When AlWV (#156) is calculated with rev-vdW-DF2, the DOS within ~0.2 eV of EF is 0.459 states/eV per atom and the mean Fermi speed is 3.848 10⁵ m/s.
We ran DFT (PBEsol) on Pd8Mo (#139) (+1.5% equibiaxial strain in (001)) (remark: doubtful: the average over energy may be far from the value at the Fermi level itself, and can even change the other way) and found that its DOS within ~0.2 eV of EF is 0.873 states/eV per atom.
When Zr2Ba2N5 (#123) (keeping the Ba2Zr2O5 lattice) is calculated with DFT-LDA, the DOS within ~0.2 eV of EF is 0.827 states/eV per atom.
When SnAlAgSc (#47) is calculated with DFT (PBEsol), the DOS within ~0.2 eV of EF is 0.332 states/eV per atom, the mean Fermi speed is 7.315 10⁵ m/s, the Voigt–Reuss–Hill shear modulus is 46.27 GPa, the VRH-averaged elastic modulus E is 118.3 GPa, the Poisson's ratio (Hill) is 0.278 and the vL (polycrystal) is 4.795 km s⁻¹.
We ran r²SCAN+D3(BJ) on Ti2TaS2Se4 (#8) ((001) in-plane biaxial strain of -1.5%, no out-of-plane cell relaxation) and found that its DOS within ~0.2 eV of EF is 0.397 states/eV per atom, its total energy per atom referenced to zero strain is 5.215 meV/atom and its average in-plane stress (σxx + σyy)/2 (tensile > 0) is -2.643 GPa.
We ran LAK on CoNi3Al4 (Pmmm) (+2% biaxial strain in the (100) plane, other dimensions held) and found that its DOS within ~0.2 eV of EF is 0.452 states/eV per atom.
We ran DFT (PBEsol) on CuLu2O4 (#139) (keeping the Gd2CuO4 lattice) and found that its DOS within ~0.2 eV of EF is 0.100 states/eV per atom.
When SmCoGe (P4/nmm) is calculated with DFT (PBEsol), the DOS within ~0.2 eV of EF is 3.413 states/eV per atom, the spin polarization around the Fermi energy is 79.08 % and the maximum local spin moment is 5.628 μB.
When InAgAu2Co (#156) is calculated with DFT (PBEsol), the DOS within ~0.2 eV of EF is 0.873 states/eV per atom, the spin polarization around the Fermi energy is -51.34 % and the maximum local spin moment is 1.270 μB.
We ran DFT (r2SCAN) on Pd3RuGe4 (#6) ((001) in-plane biaxial strain of +3%, no out-of-plane cell relaxation) and found that its DOS within ~0.2 eV of EF is 0.390 states/eV per atom, its total energy per atom referenced to zero strain is 26.28 meV/atom and its average in-plane stress (σxx + σyy)/2 (tensile > 0) is 8.441 GPa.
We ran PBEsol+SOC on Cu4Ti3Mg (#166) and found that its DOS within ~0.2 eV of EF is 0.894 states/eV per atom, its maximum local spin moment is 0.647 μB and its largest absolute orbital contribution to an atom's magnetic moment is 0.005 μB.
When ordered Nb3Al0.5Ga0.5 (#200) is calculated with SCAN, the DOS within ~0.2 eV of EF is 1.308 states/eV per atom.
We ran vdW-DF3-opt1 on Ag3Cu2Pd2 (#8) and found that its DOS within ~0.2 eV of EF is 0.295 states/eV per atom.
Experimentally, unstrained FeGe2 (I4/mcm) has an ordered moment of 1 μB (for Fe, 4.2 K, approximate). When FeGe2 (iron digermanide) (#140) (strained +1.5% in shear between [110] and [001]) is calculated with DFT (r2SCAN), the DOS within ~0.2 eV of EF is 0.401 states/eV per atom, the spin polarization around the Fermi energy is -8.40 % and the maximum local spin moment is 1.962 μB.
We ran DFT (PBEsol) on Hf2CN (#12) and found that its DOS within ~0.2 eV of EF is 0.224 states/eV per atom.
When Co2TiSi6 (#164) (-1% equibiaxial strain in (11-20)) is calculated with BLYP, the DOS within ~0.2 eV of EF is 0.369 states/eV per atom.
We ran SOGGA on Al4CoNi2 (#166) and found that its DOS within ~0.2 eV of EF is 0.761 states/eV per atom.
We ran DFT (r2SCAN) on Zr2Ti2CN3 (#166) (keeping the Hf2Zr2CN3 lattice) and found that its DOS within ~0.2 eV of EF is 0.376 states/eV per atom.
When In6ScMg (#123) is calculated with LAK, the DOS within ~0.2 eV of EF is 0.512 states/eV per atom.
When InGa2BSb4 (R3m) (at 4 GPa) is calculated with DFT (r2SCAN), the DOS within ~0.2 eV of EF is 0.060 states/eV per atom.
We ran revTPSS on InAlPSb (P3m1) and found that its DOS within ~0.2 eV of EF is 0.064 states/eV per atom.
In the lab, unstrained SnCo2Ti (Fm-3m) shows an ordered moment of 1.03 μB (for Co, Moment per Co). When SnCo2Ti (#123) (+0.5% equibiaxial strain in (001)) is calculated with hybrid DFT (HSE06) (remark: doubtful), the DOS within ~0.2 eV of EF is 0.146 states/eV per atom, the spin polarization around the Fermi energy is 59.23 % and the maximum local spin moment is 1.547 μB.
We ran r²SCAN-L on TlMoCl6 (#225) and found that its DOS within ~0.2 eV of EF is 0.985 states/eV per atom, its spin polarization around the Fermi energy is 100 % and its maximum local spin moment is 0.905 μB.
We ran DFT (PBEsol) on TaFeSr2O6 (#123) (+1% equibiaxial strain in (001)) and found that its DOS within ~0.2 eV of EF is 0.281 states/eV per atom, its spin polarization around the Fermi energy is -42.24 %, its maximum local spin moment is 3.002 μB, its total energy per atom referenced to zero strain is 2.539 meV/atom and its average in-plane stress (σxx + σyy)/2 (tensile > 0) is 3.538 GPa.
When InSc2Se (#166) (+1.5% [11-20] uniaxial strain) is calculated with DFT (PBEsol), the DOS within ~0.2 eV of EF is 0.554 states/eV per atom, the mean Fermi speed is 3.808 10⁵ m/s, the total energy per atom referenced to zero strain is 1.048 meV/atom and the axial stress under uniaxial loading (tensile positive) is 1.015 GPa.
When V2CS (#194) is calculated with DFT-LDA, the DOS within ~0.2 eV of EF is 0.645 states/eV per atom.
When NiHfSiAs (#129) is calculated with DFT-LDA, the DOS within ~0.2 eV of EF is 0.779 states/eV per atom, the maximum local spin moment is 0.000 μB and the spin polarization around the Fermi energy is -13.67 %.
We ran LDA+U on Ir4MnCe2As3 (#115) (remark: not the ground state) and found that its DOS within ~0.2 eV of EF is 1.099 states/eV per atom, its spin polarization around the Fermi energy is 24.55 % and its maximum local spin moment is 2.356 μB.
We ran DFT (PBEsol) on AlRhSr2 (#160) and found that its DOS within ~0.2 eV of EF is 0.729 states/eV per atom and its mean Fermi speed is 4.188 10⁵ m/s.
When Y2C electride (R-3m) is calculated with DFT (PBEsol), the DOS within ~0.2 eV of EF is 0.931 states/eV per atom and the mean Fermi speed is 2.296 10⁵ m/s.
In the lab, PuAs (Fm-3m) shows an ordered moment of 0.67 μB (for Pu). When PuAs (Fm-3m) is calculated with PBEsol+SOC, the DOS within ~0.2 eV of EF is 3.138 states/eV per atom, the maximum local spin moment is 4.478 μB and the largest absolute orbital contribution to an atom's magnetic moment is 2.892 μB.
When Ru2Ir3Cr (#38) is calculated with vdW-DF2, the DOS within ~0.2 eV of EF is 0.797 states/eV per atom.